yttrium disilicide [Fm-3m] was studied in HISS, where its cell volume per atom equals 23.6 Å3/atom. When YSi2 (P6/mmm) is measured, the volume is 17.71 Å³/atom (diffraction). Within DSH, C2H5PO2 [P1] (at a pressure of 4 GPa) is found to have a calculated band gap of 8.17 eV. Within HSE06+D3, zirconium trisulfide [P2_1/m] (-0.75% [001] uniaxial strain) is found to have a longest Zr bond length in the first coordination shell of 2.715 Å and a ⟨ε⊥⟩ of 0.049 %. Within SOGGA11, YScTl2Se4 [P-1] (P-1 atomic arrangement) is found to have a calculated band gap of 0.69 eV. Within RPA@r2SCAN, Ta3B4 [Immm] is found to have an E_f of -0.81 eV/atom. tetragonal zirconium dioxide was studied in rigid-ion Morse (force field) (remark: doubtful), where its cell volume per atom equals 11.0 Å3/atom. Experiment gives ZrO2 (P42/nmc) a volume of 11.13 Å³/atom (diffraction). NpGa3 [P4/mmm] (+2.25% [110] uniaxial strain) was studied in LDA (remark: not the ground state), where its DOS near EF (about ±0.4 eV) equals 1.845 states/eV per atom and its maximum local spin moment equals 3.308 μ_B. Experiment gives unstrained NpGa3 (Pm-3m) an ordered moment of 1.5 μB (for Np, Mössbauer spectroscopy). Within MS-B86bl, Ti4O5 [I4/m] ((100) plane strained biaxially by +2%, remaining dimensions unchanged) is found to have a DOS near EF (about ±0.2 eV) of 0.460 states/eV per atom, a strain energy Es of 11.01 meV atom⁻¹ and a half-trace of the in-plane stress tensor (compression negative) of 8.935 GPa. Within HSE06, TaPtSi [Pnma] ((001)-plane biaxial strain: +1.5%) is found to have a DOS near EF (about ±0.4 eV) of 0.383 states/eV per atom, a strain energy Es of 7.196 meV atom⁻¹ and a half-trace of the in-plane stress tensor (compression negative) of 5.233 GPa. bridgmanite (magnesium metasilicate) was studied in PBEsol, where its calculated direct band gap equals 5.887 eV. In the lab, MgSiO3 (enstatite, Pbca) shows a band gap of 8.8 eV (300 K, normal-incidence specular reflectance). C4H12Sb10S8 [P-1] (at a pressure of 2 GPa) was studied in N12, where its CBM effective mass equals 0.74 m_0. MnCu4Al5 [P4/mmm] (at the lattice parameters of MnCu4Zn5) was studied in MS-PBEl (remark: doubtful), where its spin polarization P close to the Fermi level equals -15.88 %. ZrHfSnSe6 [P3m1] was studied in HSE06, where its calculated band gap equals 1.07 eV. Within HSE06, Ga2AlN2P [P6_3mc] (-3% [1-100] uniaxial strain) is found to have a calculated band gap of 0.00 eV. Within HSE06, MnFe8Pt2Pd [Amm2] ([001]–[010] shear strain: +6.75%) (remark: not the ground state) is found to have a calculated band gap of 0.00 eV. NiCu6 [C2/m] was studied in vdW-DF3-opt2, where its DOS near EF (about ±0.2 eV) equals 0.427 states/eV per atom. Within HSE06, In2WBr6 [Fm-3m] is found to have a calculated band gap of 0.00 eV. Within HSE06+D3(BJ), oxammite (C2H10N2O5) (remark: doubtful: it includes the strain energy of another functional's geometry) is found to have an E_f of -0.87 eV/atom. Within MACE-MPA-0 (machine-learned potential), δ-Pd2Al3 is found to have a cell volume per atom of 16.2 Å3/atom. Zr4N3 [R3m] ((0001)-plane biaxial strain: -0.8%) was studied in PBEsol (remark: doubtful: the average over energy may be far from the value at the Fermi level itself, and can even change the other way), where its DOS near EF (about ±0.2 eV) equals 0.602 states/eV per atom. Within SevenNet-l3i5 (machine-learned potential), V8Pt [I4/mmm] is found to have a cell volume per atom of 13.9 Å3/atom. Within r2SCAN+SOC, Cr3Si-type triniobium aluminide is found to have a cell volume per atom of 17.4 Å3/atom. Within HSE06, foordite tin niobate is found to have a calculated band gap of 2.50 eV. Experimentally, SnNb2O6 (C2/c) has a band gap of 2.4 eV. GeH4 [P212121] was studied in rev-vdW-DF2, where its optical transition energy (median) equals 8.123 eV. Mn3PtPd2 [P4/mmm] was studied in PBEsol+DMFT (remark: not the ground state), where its highest long-lived on-site d-electron moment in the paramagnetic (PM) phase equals 3.939 μ_B and its largest instantaneous d-shell moment m_inst equals 4.033 μ_B. MgY2SiO6 [R-3] was studied in PBEsol, where its E_f equals -3.29 eV/atom. Within MACE-MPA-0 (machine-learned potential), Ba3SrTaNbO9 [P3m1] ((0001)-plane biaxial strain: +2%) is found to have a strain energy Es of 6.620 meV atom⁻¹ and a half-trace of the in-plane stress tensor (compression negative) of 3.217 GPa. Within HSE06, ordered AgBS1.5Se0.5 [C2] (C2 ordered phase, 54% dissimilar pairs) is found to have a cell volume per atom of 16.7 Å3/atom. Within PET-MAD-S 1.6+D3(BJ) (machine-learned potential), C11H17NO3 [P1] (at a pressure of 4 GPa) is found to have a cell volume per atom of 6.9 Å3/atom. Experimentally, C11H17NO3 (P1) at ambient pressure has a volume of 8.79 Å³/atom (150 K, diffraction). Within r2SCAN, ordered Al0.8Ga0.2P [I-4] is found to have a cell volume per atom of 20.4 Å3/atom. Within PBEsol, CaTl2Bi2 [Cmcm] (remark: doubtful) is found to have a DOS near EF (about ±0.2 eV) of 0.433 states/eV per atom. C3H6S [P2_1/c] was studied in HISS, where its calculated direct band gap equals 3.544 eV.